crystal & symmetry & case & theory & result & measured \\
\hline
TiFe3O6 & R3 & +2% biaxial strain in the (0001) plane & r2SCAN meta-GGA & largest spin moment on one atom 3.961 μB & - \\
GaSc2N3 & P4/mmm, tetragonal & in the Sc2AlN3 lattice & r2SCAN meta-GGA & shear modulus (Hill average) 168.3 GPa; Young's modulus (Hill average) 410.3 GPa; elastic constant C11 476.0 GPa; elastic constant C12 93.90 GPa; elastic constant C13 150.1 GPa & - \\
MgS & F-43m & - & CHGNet 0.3.0 (machine-learned potential) & elastic constant C11 43.09 GPa; elastic constant C12 49.28 GPa; elastic constant C44 3.74 GPa & - \\
NaRbO & P4/nmm, tetragonal & under 3 GPa pressure & DFT (PBEsol) & volume 20 Å³ per atom & - \\
ZrHf3O8 & P-1, triclinic & - & revTPSS & mean electron effective mass 1.03 electron masses & - \\
K3Rb2Cl5 & C2/m, monoclinic & (001) plane strained biaxially by +1% & PBE0@PBE & calculated smallest direct gap 7.356 eV & - \\
BAs & P63/mmc & - & PET-OMAD-S (machine-learned potential) & volume 12 Å³ per atom & BAs (F-43m): volume = 13.63 Å³/atom (diffraction) \\
beta-AlGaO3 & C2/m, monoclinic & +1.5% axial strain in the [010] direction & DFT (PBE) & volume 10 Å³ per atom & - \\